Computed values

formula	space group	system	measured	functional	result
cubic BaVO3	-	-	-	r2SCAN meta-GGA	net spin moment 0.20 μ_B/atom
K2WNCl5	#107	-	-	r²SCAN+U+rVV10	ρ 3.36 g/cm^3; formation energy ΔE_cp relative to the most competing phases 155 meV/atom
CaGaN (calcium gallium nitride)	#129	-	volume = 16.05 Å³/atom (diffraction)	DFT (PBE)	average volume per atom 16.2 Å³/atom
HoSeF	P4/nmm	compare: structure	-	LDA against the same structure	ΔE (LDA) relative to the lower-lying structure reported for this attempt -38 meV/atom
Mn4NBr5	#164	-	-	r²SCAN+U+rVV10	average volume per atom 23.3 Å³/atom
Chevrel-phase lead molybdenum sulfide	-	-	-	DFT (PBE)	net spin moment 0.00 μ_B/atom
BeBrF	#189	-	-	r²SCAN+rVV10	ΔE_f -2.30 eV/atom
Cs2NiCoO4 (cesium nickel cobalt oxide)	#36	-	-	r²SCAN+U	ρ 4.86 g/cm^3; formation energy ΔE_cp relative to the most competing phases 49 meV/atom
TiSBr	#216	-	-	rev-vdW-DF2	ρ 4.10 g/cm^3; total DOS at the Fermi energy 0.22 per eV per atom
NaTiF4 (sodium titanium fluoride)	#14	-	-	r²SCAN+U	calculated energy band gap 2.27 eV
Sr2ZnTeO6	C2/m	-	band gap = 4.14 eV (powder, 298 K, diffuse reflectance)	HSE06 hybrid DFT	calculated energy band gap 3.60 eV
Ba3Hf2O7 (barium hafnium oxide)	#139	-	-	r2SCAN meta-GGA	average volume per atom 15.8 Å³/atom
LiGdTi2O6	Pmn21	-	-	r²SCAN+U	average volume per atom 11.0 Å³/atom
Sc2GeF8	Imm2	-	-	r²SCAN+rVV10	ΔE_f -3.70 eV/atom
Ag(NO2)2	#12	-	-	r2SCAN meta-GGA	net spin moment 0.00 μ_B/atom
lithium hexafluorophosphate (LiPF6)	#148	-	-	G0W0 from r²SCAN	offset of the lowest direct bandgap above the fundamental bandgap in one-shot GW before excitonic corrections 0.00 eV
pyrite-type magnesium ditelluride	-	-	-	HSEsol	calculated energy band gap 1.79 eV
EuZn2Sb2 (europium zinc antimonide)	#164	-	saturation moment per atom = 1.44 μB (trigonal CaAl2Si2-type, single crystal, in a saturating field, 2 K, SQUID magnetometry)	r2SCAN meta-GGA	net spin moment 1.40 μ_B/atom
europium monotelluride (EuTe)	#194	-	-	r²SCAN+D3	net spin moment 3.50 μ_B/atom
Mn-Fe-Pd-Zn compound Mn2Fe2PdZn	#129	-	-	r2SCAN meta-GGA	maximum magnetic moment on an individual atom 3.85 μ_B; spontaneous magnetization 0.00 T; spin polarization ratio at the Fermi energy (absolute value) 0.0 %; FM stabilisation energy against the most favourable competing order -63 meV per magnetic atom
SrCrHO2	#123	-	-	DFT (PBE)	ΔE_f -1.83 eV/atom
MnThF8 (manganese thorium fluoride)	#38	-	-	r2SCAN meta-GGA	ΔE_f -3.47 eV/atom
CaY2O4 (calcium yttrium oxide)	#55	-	-	a learned potential, on a structure that the potential relaxed and DFT didn't	volume of the MLFF-optimized structure without DFT optimization 13.66 Å³/atom; E_f (MLIP energy and geometry, not DFT-relaxed) -3.666 eV/atom; MLP-predicted formation energy with respect to competing phases for a structure relaxed by the MLP only, without DFT 127 meV/atom
Y2Rh2B (yttrium rhodium boride)	#15	nonmagnetic calculation	-	r2SCAN meta-GGA	ρ 7.26 g/cm^3; crystal binding energy relative to isolated atoms 5.70 eV/atom; total DOS at the Fermi energy 0.37 per eV per atom